formula, space group, theory, average volume per atom [Å^3/atom], measured
Au3CuSn4, "C2/m, monoclinic", PET-OMAD-S (machine-learned potential), 21.4, -
Ba2CaHf3O9, "Amm2, orthorhombic", GGA-PBE, 14.5, -
Hf4AlNbC6, "C2, monoclinic", GGA-PBE, 12.0, -
In2S3, R-3c, GGA-PBE, 22.9, volume = 21.83 Å³/atom (diffraction)
rock-salt SnTe, Fm-3m, r²SCAN+rVV10, 31.7, volume = 31.45 Å³/atom (diffraction)
Ta2Nb4CN2, "C2, monoclinic", GGA-PBE, 13.7, -
VW2CN2, Amm2, PET-OMat-S (machine-learned potential), 9.9, -
ordered AlP0.4As0.4Sb0.2, "Imm2, orthorhombic", LDA, 22.5, -
Pb3CdS4, "R-3m, rhombohedral", GGA-PBEsol, 24.0, -
ordered Hf0.5Zr0.5N, "P4/mmm, tetragonal", r²SCAN+rVV10, 11.7, -
MoSSe, "Cm, monoclinic", PBE+D3(BJ), 18.5, -
ordered ZnS0.5Se0.5, "Pmc2_1, orthorhombic", PW91, 22.2, -
BaGe3, "P6_3/mmc, hexagonal", PET-OMAD-S (machine-learned potential), 24.6, -
rock-salt TiN, -, r²SCAN+rVV10, 9.4, volume = 9.51 Å³/atom (diffraction)
ZrTaC2, P4/mmm, MACE-MPA-0 (machine-learned potential), 12.1, -
La3ZnO4, "P-43m, cubic", GGA-PBEsol, 22.0, -
hexagonal HfB2, -, GGA-PBEsol, 9.7, volume = 9.90 Å³/atom (diffraction)
CsRbScTlCl6, F-43m, GGA-PBEsol, 32.4, -
PdPtSn8, "C222, orthorhombic", GGA-PBEsol, 23.5, -
RuNbO4, "Cmmm, orthorhombic", SevenNet-0 (machine-learned potential), 11.6, -
CsPbBr2Cl, "P4/mmm, tetragonal", PET-OMat-S+D3(BJ) (machine-learned potential), 39.9, -
LaTaO4, "I-4m2, tetragonal", WC, 16.1, LaTaO4 (Cmc21): volume = 13.63 Å³/atom (diffraction)
ZrRuN2, "R-3m, rhombohedral", PET-OMat-S (machine-learned potential), 10.7, -
ordered Hf0.25Zr0.25Ti0.5O2, "Imm2, orthorhombic", MACE-MPA-0 (machine-learned potential), 11.8, -
LaY2AlO6, "Cmc2_1, orthorhombic", r²SCAN, 13.8, -
ReP3, "Pnma, orthorhombic", PET-OMAD-S (machine-learned potential), 15.3, -
Zr5CuSn3, P63/mcm, PET-OMat-S (machine-learned potential), 21.3, -
ordered HfSe0.75S1.25, "Cm, monoclinic", PBE+D3(BJ), 22.8, -
ordered BeAl1.5Ga0.5O4, "Pm, monoclinic", MACE-MPA-0 (machine-learned potential), 10.9, -
MoVTe4, "Pmma, orthorhombic", rev-vdW-DF2, 24.8, -
Sn4SiCGe4, "Imm2, orthorhombic", GGA-PBEsol, 23.8, -
KAu4Ge2, "I4/mcm, tetragonal", PET-OMAD-S (machine-learned potential), 21.2, -